GeSc2SeTe3 (Imm2), +0.8% axial strain in the [010] direction
functional: PBEsol
cell volume per atom: 26.9 A^3/atom

Rb2Se5 (P212121)
functional: PBEsol+D3(BJ)
computed band-gap energy: 1.00 eV

LuTaO4 (I-4m2)
functional: LDA
cell volume per atom: 13.8 A^3/atom
expt.: LuTaO4 (P2/c): volume 11.92 Å³/atom (diffraction)

trivanadium tetrasulfide (P63/m)
functional: CHGNet 0.3.0 (machine-learned potential)
cell volume per atom: 16.6 A^3/atom
expt.: volume 16.91 Å³/atom (170 K, diffraction)

MoSSe (P-6m2), -0.8% uniaxial strain along [1-100]
functional: PBE+D3(BJ)
mean lateral strain ε_lat: 0.147 %

CSi2O6 (C2)
functional: r²SCAN
remark: without LO-TO splitting
highest optical phonon frequency at Γ: 1195 cm⁻¹

Na2HfMoO6 (R3), +1.5% axial strain in the [1-100] direction
functional: PBE0@PBE
computed E_g^dir: 4.035 eV

indium monoarsenide (Pa-3)
functional: r²SCAN
remark: without LO-TO splitting
highest optical phonon frequency at Γ: 215 cm⁻¹
expt.: InAs (F-43m): highest zone-centre phonon 217 cm⁻¹ (at room temperature, by Raman scattering)

HfO2, sheet, -1.2% biaxial strain in its plane
functional: HSEsol
computed band-gap energy: 6.45 eV

TaVO5 (Pm), pressurized to 9 GPa
functional: LDA
m_h* (harmonic average over directions): 1.747 mₑ

Rb3NbTe4 (I-42m)
functional: PBE
electron band mass: 1.23 mₑ

cubic palladium disulfide
functional: LDA
cell volume per atom: 16.3 A^3/atom
expt.: PdS2 (Pbca): volume 18.99 Å³/atom (diffraction)